vdW-DF-cx gives tetragonal RhTi an average volume per atom of 14.5 Å^3/atom. In experiments on it, the volume is 14.95 Å³/atom (diffraction).

DFT-PBE gives Heusler GaMnRu₂ in Fm3̄m an average volume per atom of 13.4 Å^3/atom.

SCAN gives A15 SiV₃ in Pm3̄n an average volume per atom of 12.7 Å^3/atom. When SiV3 (Pm-3n) is measured, the volume is 13.30 Å³/atom (diffraction).

DFT-r2SCAN gives rock-salt ClRb an average volume per atom of 36.5 Å^3/atom. Experimentally, it has a volume of 35.60 Å³/atom (diffraction).

HSE06+D3 predicts that tetragonal O₂Sr in I4/mmm has an average volume per atom of 13.5 Å^3/atom. Measurements on O2Sr (I4/mmm) find a volume of 13.76 Å³/atom (diffraction).

DFT-r2SCAN gives AlCaF₆Li (LiCAF) an average volume per atom of 11.6 Å^3/atom. Experimentally, AlCaF6Li (P-31c) has a volume of 11.63 Å³/atom (diffraction).

revTPSS predicts that tetragonal O₂Se in P4₂/mbc has an average volume per atom of 15.4 Å^3/atom. Experimentally, O2Se (P42/mbc) has a volume of 14.58 Å³/atom (139 K, diffraction).

DFT-r2SCAN gives rhombohedral Cl₃Sc in R3̄ an average volume per atom of 27.2 Å^3/atom. As measured, it has a volume of 26.11 Å³/atom (293 K, diffraction).

PBE+D3 gives tetragonal AlInP₂ in I4̄2d an average volume per atom of 22.7 Å^3/atom.

AM05 gives orthorhombic CuRb₂S₄V in Fddd an average volume per atom of 27.1 Å^3/atom. When CuRb2S4V (Fddd) is measured, the volume is 26.55 Å³/atom (293 K, diffraction).

rVV10 gives monoclinic B₃Ba₆BiS₁₂ in P2₁/c an average volume per atom of 25.9 Å^3/atom. In experiments on it, the volume is 25.68 Å³/atom (293 K, diffraction).

DFT-PBE predicts that full-Heusler MnRu₂Si has an average volume per atom of 12.9 Å^3/atom.

BEEF-vdW gives CsGdZnTe3 in Cmcm an average volume per atom of 39.0 Å^3/atom. In experiments on it, the volume is 35.98 Å³/atom (153 K, diffraction).

B3LYP gives LuMnO3 in P63cm an average volume per atom of 12.2 Å^3/atom. In experiments on LuMnO3 (P63cm), the volume is 12.04 Å³/atom (diffraction).

r2SCAN0 predicts that triclinic Cu₆La₄MnS₁₀ in P1̄ has an average volume per atom of 19.5 Å^3/atom. Experimentally, it has a volume of 19.36 Å³/atom (diffraction).

DFT-PBE gives Li in Im-3m an average volume per atom of 20.3 Å^3/atom. In the lab, Li (Im-3m) shows a volume of 21.63 Å³/atom (293 K, diffraction).

LAK gives monoclinic Hg₃Te₄Tl₂ in C2/c an average volume per atom of 38.6 Å^3/atom. When it is measured, the volume is 31.42 Å³/atom (293 K, diffraction).

PET-OMATPES (a learned potential that was trained on r2SCAN), at its own relaxed structure and not DFT's predicts that YCu2 in Imma has an average volume per atom of 17.6 Å^3/atom. In the lab, it shows a volume of 18.07 Å³/atom (diffraction).

HSEsol gives phenacite-type Ge₃N₄ an average volume per atom of 12.1 Å^3/atom.

r2SCAN+D4 gives rock-salt NiO an average volume per atom of 8.9 Å^3/atom. In experiments on NiO (Fm-3m), the volume is 9.11 Å³/atom (diffraction).

OFR2 predicts that V in Im-3m has an average volume per atom of 13.1 Å^3/atom. Experimentally, it has a volume of 13.82 Å³/atom (diffraction).

r2SCAN+D4 gives hexagonal Mo₃O₈Zn₂ in P6₃mc an average volume per atom of 10.9 Å^3/atom. Measurements on it find a volume of 10.94 Å³/atom (diffraction).

DFT-HSE06 gives Pd2ZrSn in Fm-3m an average volume per atom of 17.8 Å^3/atom.

DFT-PBEsol gives hexagonal B₂U in P6/mmm an average volume per atom of 10.7 Å^3/atom. When it is measured, the volume is 11.28 Å³/atom (diffraction).

PBE+D3 gives tetragonal BaCuFSe in P4/nmm an average volume per atom of 20.0 Å^3/atom.

DFT-r2SCAN predicts that orpiment (As₂S₃) has an average volume per atom of 25.7 Å^3/atom. Experiment gives it a volume of 23.38 Å³/atom (diffraction).

r2SCAN+U, at 300 K with vibrations gives rutile-type CoF₂ an average volume per atom of 11.8 Å^3/atom. Experimentally, CoF2 (P42/mnm) has a volume of 11.69 Å³/atom (diffraction).

r2SCAN+D4 predicts that La2S3 in Pnma has an average volume per atom of 25.0 Å^3/atom. Measurements on it find a volume of 25.78 Å³/atom (diffraction).

DFT-r2SCAN gives rock-salt CaSe an average volume per atom of 26.1 Å^3/atom.

MS2 gives C14 LaOs₂ an average volume per atom of 18.6 Å^3/atom. Measurements on LaOs2 (Fd-3m) find a volume of 19.29 Å³/atom (diffraction).

rev-vdW-DF2 gives zinc-blende CuI an average volume per atom of 27.5 Å^3/atom. Measurements on it find a volume of 27.74 Å³/atom (diffraction).

r2SCAN0 gives 1T-S₂Ti an average volume per atom of 20.4 Å^3/atom. In experiments on it, the volume is 18.96 Å³/atom (diffraction).